DFT results

formula & symmetry & system & measured & theory & result \\
\hline
PtHf$_2$Se$_6$ & R-3 & - & - & rMS-RPBEl & computed minimum vertical band gap 1.262 eV \\
Cd2Zn4SeTe5 & P3m1 & - & - & HSE12s & computed minimum vertical band gap 1.285 eV \\
Ga$_2$K$_2$As$_3$ & P2$_1$/c & +2.25% uniaxial strain along [100], other dimensions held & - & HSE06 & computed minimum vertical band gap 1.710 eV; harmonic mean of the directional hole effective masses 0.383 m0; elastic strain energy 2.909 meV/atom; uniaxial tensile stress (negative in compression) 1.530 GPa \\
C$_6$H$_4$BrNO & P2$_1$ & at 2 GPa & - & DD-RSH-CAM & computed minimum vertical band gap 3.962 eV \\
PtSeO4 & Cmcm & at 7.5 GPa & - & HSE06 & computed minimum vertical band gap 2.017 eV; harmonic mean of the directional hole effective masses 2.852 m0 \\
antiperovskite Ca3SnO & Pm-3m & +0.75% uniaxial strain along [111] & - & HSE12s & computed minimum vertical band gap 0.405 eV; elastic strain energy 0.467 meV/atom; uniaxial tensile stress (negative in compression) 0.983 GPa \\
hexagonal zinc telluride & P6$_3$mc & +1% uniaxial strain along [11-20] & ZnTe (P63mc): band gap 2.3 eV (nanostructure, micro-photoluminescence of single nanowires at room temperature); unstrained ZnTe (F-43m): hole mass 0.6 m_e (300 K) & HSE12s & computed minimum vertical band gap 2.280 eV; harmonic mean of the directional hole effective masses 0.329 m0 \\
KFeSe2 & C2/c & +0.75% biaxial strain in the (001) plane & - & AM05 & computed minimum vertical band gap 0.651 eV \\
WSc$_6$O$_{12}$ & R-3 & at 4.5 GPa & - & M11 & computed minimum vertical band gap 10.36 eV \\
ruthenium tetroxide & C2/c & -1% biaxial strain in the (001) plane & - & rev-vdW-DF2 & computed minimum vertical band gap 2.386 eV \\
ordered Y$_2$S$_{0.5}$Se$_{2.5}$ & C2/m & - & - & HSE06 & computed minimum vertical band gap 1.115 eV \\
KCO$_2$H & Cmcm & - & - & r2SCANh & computed minimum vertical band gap 5.789 eV; optical transition energy (median) 14.39 eV \\